First-principles data

When monoclinic TiTa2VS8 (space group P2/m) (lattice parameters set to HfTa2VS8 values) is calculated with HSE06+D3(BJ), the calculated VBM–CBM gap is 0.00 eV.

When monoclinic CuSn2Sb3 (space group Cm) (under biaxial strain of +1% in the (001) plane) is calculated with vdW-DF, the calculated VBM–CBM gap is 0.00 eV.

We ran AM05 on monoclinic PtAgRu6 (space group P2/m) and found that its calculated VBM–CBM gap is 0.00 eV.

We ran HSE06 on orthorhombic CrFCl2 (space group Immm) (under biaxial strain of +1% in the (001) plane) and found that its calculated VBM–CBM gap is 3.33 eV.

We ran HSE06 on monoclinic Cu2SiS3 (space group Cc) and found that its calculated VBM–CBM gap is 2.52 eV. Experiment gives it a band gap of 2.56 eV (powder).

When monoclinic C6N4 (space group P21/c) (under biaxial strain of +1.6% in the (010) plane) is calculated with LDA, the calculated VBM–CBM gap is 2.06 eV.

We ran rMS-RPBEl on trigonal Ti2CrRuN4 (space group P3m1) (lattice parameters set to Mo2CrRuN4 values) and found that its calculated VBM–CBM gap is 0.00 eV.

We ran r2SCAN on orthorhombic MgPd3 (space group Pmmn) (at 12 GPa) and found that its calculated VBM–CBM gap is 0.00 eV.

When Cu2SiSe3 (space group Cc) is calculated with TASK, the calculated VBM–CBM gap is 1.15 eV.

We ran HSE06 on monoclinic La3In4Ge2 (space group C2/m) (under biaxial strain of +3% in the (001) plane) and found that its calculated VBM–CBM gap is 0.00 eV.

When V2O5 (space group C2/c) (on the lattice of Ta2O5) is calculated with WC, the calculated VBM–CBM gap is 1.23 eV. In the lab, unstrained V2O5 (orthorhombic layered (Pmmn)) shows an optical gap of 2.38 eV (optical reflectance).

We ran HSE06 on trigonal ordered TiSe1.2Te0.8 (space group P-3m1) and found that its calculated VBM–CBM gap is 0.00 eV.

We ran HSE06 on trigonal Co2AlSn2 (space group P-3m1) and found that its calculated VBM–CBM gap is 0.00 eV.

When tetragonal Sr6SiGeO2 (space group P4/mmm) is calculated with HSE06, the calculated VBM–CBM gap is 0.26 eV.

We ran HSE06+D3(BJ) on triclinic C8H6N2O2Se4 (space group P-1) (under biaxial strain of +1.6% in the (100) plane) and found that its calculated VBM–CBM gap is 1.32 eV.

We ran r2SCAN on hexagonal Zr3ReAl3Si2 (space group P-62m) (under uniaxial strain of +1% in the [0001] direction) and found that its calculated VBM–CBM gap is 0.00 eV.